Simulation summary

Q: What does SevenNet-l3i5 (machine-learned potential) give for cubic potassium antimonide?
A: The V/N is 39.5 A^3/atom.
In experiments on it, the volume is 38.29 Å³/atom (diffraction).